rutile O2Sn, neutral Va_Sn center, 24-atom host supercell | RPBE | calculated largest E_g near the Fermi energy: 1.062 eV | calculated E_gap (HOMO-LUMO): 0.000 eV; vs measured: undoped O2Sn (P42/mnm): band gap = 3.6 eV (300 K, optical)
MoTe2, neutral Mo-on-Te antisite in a sheet, 36-atom cell | PBEsol (remark: doubtful) | E_vac − E_CBM: 4.11 eV
alpha-GeSe (Pnma, orthorhombic), 2D sheet, 2 ML | rev-vdW-DF2 | average distance from each atom to its closest neighbor: 2.557 Å | out-of-plane distance between the outermost atoms: 8.144 Å | avg. interlayer spacing: 5.553 Å
Al2GaInSb4 (Cm, monoclinic), (010) surface, t_film = 4.4 Å | PBEsol | calculated band gap: 1.17 eV
InO6Sc3 (R3, rhombohedral) | PBEsol | a-axis lattice constant: 5.364 Å | unit-cell parameter c: 14.31 Å | mass per unit volume: 4.830 g cm⁻³ | average distance from each atom to its closest neighbor: 2.067 Å | mean bond length at the Sc site for 6-fold coordination: 2.125 Å
matlockite-type BaFI, (100) surface, t_film = 11.5 Å | PBE | ionization potential (IP): 4.95 eV
2H-S2Ta (P6_3/mmc, hexagonal), 2D sheet, 2 ML | PBE+D3(BJ) | average distance from each atom to its closest neighbor: 2.470 Å | out-of-plane distance between the outermost atoms: 9.033 Å | avg. interlayer spacing: 5.888 Å
GdInN2 (R-3m, rhombohedral) | PBE | atomic volume: 14.2 Å³ per atom
BiSbTe3 (R3m, rhombohedral), 2D sheet, 1 layer thick | LDA | E_vac − E_CBM: 4.59 eV
NiO (Fm-3m, cubic) | PBE (remark: not the ground state) | atomic volume: 9.3 Å³ per atom; vs measured: volume = 9.11 Å³/atom (diffraction)
MgZnTe2 (P3m1), (11-20) surface, 11.2 Å film | PBE | ionization potential (IP): 5.51 eV
HfN8PbSi4 (R3m, rhombohedral) | GFN1-xTB (tight binding) | Voigt–Reuss–Hill shear modulus: 89.90 GPa | Young's modulus (Voigt–Reuss–Hill average): 228.4 GPa | stiffness matrix element C11: 294.6 GPa | stiffness matrix element C12: 108.2 GPa | stiffness matrix element C13: 103.4 GPa | stiffness matrix element C33: 275.5 GPa